First-principles data

ordered CuGa₁.₅Al₀.₅ (P4̄m2)
functional: r²SCAN
imaginary part of the interband dielectric function at 3 eV: 17
imaginary part of the interband dielectric function at 5 eV: 5.6

YPd₂Au₆ (C2/m)
functional: r²SCAN
calculated VBM–CBM gap: 0.00 eV

Ba₃Pd₂Pt₇ (R3̄m)
functional: r²SCAN
real part ε_1 of the complex permittivity for 633 nm light: -0.60
imaginary dielectric function ε_2(633 nm): 27

Ho(CO₃)(OH) (P2₁2₁2₁)
functional: r²SCAN
average electron effective mass: 6.10 m_e

MgGa2Se4 (R-3m)
functional: HSE
calculated VBM–CBM gap: 1.26 eV
lab value: band gap = 2.2 eV (290 K, optical absorption)

Zr₃Co₈Cu (R3m)
functional: r²SCAN
Zr 4d PDOS at E_F (states/eV/Zr atom): 0.62
Co 3d PDOS at E_F (states/eV/Co atom): 1.05
Cu 3d PDOS at E_F (states/eV/Cu atom): 0.13

Sr2NiCu3Ge4 (P-4m2)
functional: r²SCAN
mean Bader effective charge Q_B of Sr: 1.37 e
mean Bader effective charge Q_B of Ni: -0.28 e
mean Bader effective charge Q_B of Cu: -0.26 e
mean Bader effective charge Q_B of Ge: -0.42 e

C13H17BrO5S (P21)
functional: r²SCAN+rVV10 shifted to the HSE06 gap
direct absorption onset at α = 1 μm⁻¹: 5.26 eV
calculated E_onset − E_g: 0.14 eV
direct absorption onset at α = 10 μm⁻¹: 5.31 eV
direct absorption coefficient at 589 nm: 0.00 per μm
ideal solar cell efficiency η (thickness L = 0.5 μm, direct absorption): 0.0 %